| Formula | Space group | Case | Theory | Remark | Result | lab value |
|---|---|---|---|---|---|---|
| Ti3ZrN4 | Cmmm, orthorhombic | - | DFT-PBE | - | density of states within about 0.2 eV of the Fermi energy 0.428 states/eV per atom | - |
| Ta4MoC5 | R-3m | -1.5% biaxial strain in the (10-10) plane | CHGNet 0.3.0 (machine-learned potential) | - | average volume per atom 11.0 Å3/atom | - |
| ZnCdSSe | Pmm2, orthorhombic | +2.25% biaxial strain in the (100) plane | Stillinger-Weber (force field) | - | lowest Γ-point phonon frequency excluding acoustic modes (imaginary reported as negative) 126.5 cm-1 | - |
| Ni2GeSi | Pmn21 | +0.75% uniaxial strain along [001] | DFT-PBEsol | - | a-axis length 3.369 Å; b-axis lattice constant 5.244 Å; cell length c 5.656 Å; theoretical density 7.249 g/cm^3; mean nearest-neighbor separation 2.296 Å; shortest Ni–neighbor distance in the first coordination shell 2.257 Å | - |
| Nb2Fe3Si | P-3m1 | - | DFT-PBE | - | average volume per atom 13.3 Å3/atom | - |
| InGaN2 | P4/mmm, tetragonal | at 3 GPa | DFT-PBE | - | calculated Eg 0.00 eV | In0.5Ga0.5N (alloy, wurtzite, P63mc): band gap = 1.75 eV (film, 295 K, optical absorption) |
| TlRu2Li | I4/mmm, tetragonal | - | DFT-r2SCAN | doubtful: it includes the strain energy of another functional's geometry | ΔHf 0.34 eV/atom | - |
| NbTaHf2C4 | C2/m, monoclinic | - | DFT-PBE | - | density of states within about 0.4 eV of the Fermi energy 0.294 states/eV per atom | - |
| Sn4Pd | Ccce, orthorhombic | - | MACE-MPA-0 (machine-learned potential) | - | average volume per atom 24.6 Å3/atom | volume = 23.55 Å³/atom (diffraction) |
| Hg3Au | Pm-3m, cubic | - | DFT-PBEsol | - | density of states within about 0.2 eV of the Fermi energy 0.383 states/eV per atom | - |
| MgBaF2Cl2 | R-3m, rhombohedral | - | DFT-PBE | - | effective mass of electrons 0.87 m_e | - |
| 1T-HfTe2 | P-3m1 | - | optB88-vdW | - | C13 15.63 GPa; C33 40.07 GPa; C44 15.53 GPa; ν (Hill average) 0.233 | - |
| In5GaSbBi5 | Pmm2, orthorhombic | +2% uniaxial strain along [010] | PBE+D3(BJ) | - | a-axis length 4.844 Å; b-axis lattice constant 4.974 Å; cell length c 14.26 Å; theoretical density 8.753 g/cm^3; mean nearest-neighbor separation 3.087 Å; shortest Bi–neighbor distance in the first coordination shell 3.057 Å | - |
| NiK2RbF6 | I4/m, tetragonal | - | PBE+U | - | average volume per atom 17.7 Å3/atom | - |
| LaBiO3 | Pmm2, orthorhombic | - | PBE+D3(BJ) | - | lowest Γ-point phonon frequency excluding acoustic modes (imaginary reported as negative) -132.4 cm-1 | - |
| BaMn2As2 (barium manganese arsenide) | I4/mmm, tetragonal | at 20 GPa | DFT-PBEsol | - | calculated Eg 0.00 eV | - |